{"formula": "rock-salt CaTe", "sg": "Fm-3m", "xc": "PBEsol", "mean atomic volume [A^3/atom]": 31.8, "measured": "volume 31.93 Å³/atom (diffraction)"}
{"formula": "Cu3Au-type Ni3Pt", "case": "at the lattice parameters of PtCu3", "xc": "PBEsol", "c12 [GPa]": 138.5, "c44 [GPa]": 112.1, "max. atomic spin moment ms [μB]": 0.723, "isotropic Poisson ratio (VRH)": 0.292, "longitudinal wave speed cL in a polycrystal [km s⁻¹]": 4.815, "polycrystalline transverse sound velocity [km s⁻¹]": 2.610}
{"formula": "trigonal Al3PAs2", "sg": "P3m1", "xc": "GFN1-xTB (tight binding)", "isotropic shear modulus μ (Hill approximation) [GPa]": 31.25, "VRH Young's modulus [GPa]": 81.40, "c11 [GPa]": 118.2, "c12 [GPa]": 48.39, "c13 [GPa]": 39.78, "c33 [GPa]": 125.6}
{"formula": "Co2AlPb2", "sg": "P-3m1", "xc": "EAM (force field)", "mean atomic volume [A^3/atom]": 21.7}
{"formula": "hexagonal AlTa3C2", "sg": "P63/mmc", "case": "+1% [0001] uniaxial strain", "xc": "PET-MAD-S 1.6 (machine-learned potential)", "mean atomic volume [A^3/atom]": 13.2, "measured": "unstrained AlTa3C2 (P63/mmc): volume 13.32 Å³/atom (293 K, diffraction)"}
{"formula": "trigonal GaBPAs", "sg": "P3m1", "xc": "PBEsol", "near-Fermi-level density of states (DOS, window half-width ≈ 0.2 eV) [states/eV per atom]": 0.115}
{"formula": "trigonal GeSi2", "sg": "P3m1", "case": "-1% [0001] uniaxial strain", "xc": "Tersoff (force field)", "lowest zone-center optical phonon frequency (negative if imaginary) [cm^-1]": 105.0}
{"formula": "Al2ZnO4 spinel", "case": "+2.4% (001) biaxial strain", "xc": "rigid-ion Morse (force field)", "E(ε) − E(0) [meV per atom]": 7.129, "mean biaxial stress (tension positive) [GPa]": 4.967}
{"formula": "monoclinic AlLuLa2O6", "sg": "Pm", "xc": "PBEsol", "mean distance d_avg of the 7 nearest atoms from the Al site [Å]": 2.247}
{"formula": "CsCl-type MgAu", "case": "+3.6% [001] uniaxial strain", "xc": "revPBE", "remark": "without LO-TO splitting", "maximum zone-center phonon frequency (no LO-TO splitting) [cm^-1]": 180}
{"formula": "NiCu3", "sg": "Cmmm", "case": "at 6 GPa", "xc": "r2SCAN", "mean atomic volume [A^3/atom]": 10.9}
{"formula": "alpha-quartz SiO2", "sg": "P3221", "case": "+3.6% biaxial strain in the (0001) plane", "xc": "r²SCAN+D4", "remark": "doubtful", "mh* (harmonic average over directions) [m_e]": 3.288}
{"formula": "orthorhombic TiZrPb2O6", "sg": "Pmm2", "case": "+1% (010) biaxial strain", "xc": "PBE", "unit-cell edge length a [Å]": 4.062, "b-axis lattice constant [Å]": 7.917, "c [Å]": 4.512, "ρ [g/cm3]": 7.431, "average nearest-neighbor distance [Å]": 2.037, "min. Pb–1NN distance [Å]": 2.470}
{"formula": "Ga2Sb2SeTe5", "sg": "Pm", "xc": "PBE+D3(BJ)", "mean distance d_avg of the 6 nearest atoms from the Ga site [Å]": 2.841}
{"formula": "rhombohedral ScY3O6", "sg": "R3", "case": "under biaxial strain of +1% in the (10-10) plane, other dimensions fixed", "xc": "PBEsol", "average nearest-neighbor distance [Å]": 2.170, "min. O–1NN distance [Å]": 2.105, "distance from O to its farthest first-shell neighbor [Å]": 2.358}
{"formula": "monoclinic Ge2Si4C", "sg": "Cm", "case": "-3% (010) biaxial strain", "xc": "LDA", "distance from Ge to its farthest first-shell neighbor [Å]": 2.362, "relative change in the (010) interplanar spacing [%]": 1.877}
{"formula": "epsilon-FeSi", "xc": "PBE", "remark": "doubtful: the gap is so narrow that the bands may be crossed or inverted", "calculated minimum direct band gap [eV]": 0.162, "measured": "smallest direct gap 0.08 eV (single crystal, 4.2 K, infrared reflectivity and THz spectroscopy)"}
{"formula": "orthorhombic Al2GaSb3", "sg": "Imm2", "case": "uniaxially strained by +2% along [010], zero transverse strain", "xc": "AM05", "mh* (harmonic average over directions) [m_e]": 0.101}
{"formula": "cubic ZrHfBa2O6", "sg": "Fm-3m", "case": "-0.5% (001) biaxial strain", "xc": "PBEsol", "mean atomic volume [A^3/atom]": 14.4}
{"formula": "tetragonal Ti2PbCaS6", "sg": "P4/mmm", "case": "at the lattice parameters of SrPbTi2S6", "xc": "PBEsol", "near-Fermi-level density of states (DOS, window half-width ≈ 0.2 eV) [states/eV per atom]": 0.295}
{"formula": "Lu", "sg": "P63/mmc", "case": "at 2 GPa", "xc": "PBEsol", "remark": "doubtful", "average band velocity magnitude at EF [10⁵ m/s]": 3.105}
{"formula": "In4P2AsSb", "sg": "Cm", "xc": "PBEsol", "ΔEf [eV atom⁻¹]": -0.14}
{"formula": "MgS", "sg": "R3m", "xc": "LDA", "mean atomic volume [A^3/atom]": 22.4, "measured": "MgS (Fm-3m): volume 17.61 Å³/atom (diffraction)"}
{"formula": "trigonal Zn2AsBr", "sg": "P3m1", "xc": "LDA", "lowest zone-center optical phonon frequency (negative if imaginary) [cm^-1]": 32.18}
{"formula": "tetragonal TaYO4", "sg": "P4/nbm", "xc": "HSE06", "calculated band gap Eg [eV]": 5.80, "measured": "TaYO4 (phase not stated): optical gap 5.0 eV (luminescence excitation spectrum)"}
{"formula": "tetragonal Cu2Zn6CO", "sg": "P4/mmm", "case": "at the lattice parameters of Mn6Cu2CO", "xc": "PBE", "average nearest-neighbor distance [Å]": 2.097, "mean distance d_avg of the 2 nearest atoms from the Zn site [Å]": 1.963}
{"formula": "trigonal Al10WNb", "sg": "P312", "xc": "vdW-DF-cx", "ΔEf [eV atom⁻¹]": -0.19}
{"formula": "cubic LaSc3N", "sg": "Pm-3m", "xc": "PET-OMat-S (machine-learned potential)", "isotropic shear modulus μ (Hill approximation) [GPa]": 18.05, "VRH Young's modulus [GPa]": 49.51, "c11 [GPa]": 72.85, "c12 [GPa]": 60.24, "c44 [GPa]": 35.23}
{"formula": "Sn3PO4F3", "sg": "R3", "case": "+0.8% uniaxial strain along [1-100]", "xc": "PBE", "calculated band gap Eg [eV]": 3.85, "measured": "Sn3PO4F3 (R3): optical gap 4.31 eV (at room temperature, by diffuse reflectance, on a powder)"}
{"formula": "orthorhombic Pd2Si", "sg": "Pnma", "xc": "SevenNet-0 (machine-learned potential)", "isotropic shear modulus μ (Hill approximation) [GPa]": 25.67, "VRH Young's modulus [GPa]": 73.27, "isotropic Poisson ratio (VRH)": 0.427, "longitudinal wave speed cL in a polycrystal [km s⁻¹]": 4.694, "polycrystalline transverse sound velocity [km s⁻¹]": 1.674, "Debye temperature from elastic wave velocities [K]": 231.9, "measured": "Pd2Si (P-62m): Debye temperature 337 K (calorimetric, low-temperature specific heat)"}
{"formula": "orthorhombic Nb3TaN4", "sg": "Pmm2", "case": "at 1.5 GPa", "xc": "PBE", "unit-cell edge length a [Å]": 2.908, "b-axis lattice constant [Å]": 2.907, "c [Å]": 10.30, "ρ [g/cm3]": 9.829, "average nearest-neighbor distance [Å]": 2.222, "mean distance d_avg of the 6 nearest atoms from the N site [Å]": 2.236}
{"formula": "tetragonal SnGe", "sg": "I-4m2", "xc": "PBEsol", "ΔEf [eV atom⁻¹]": 0.10}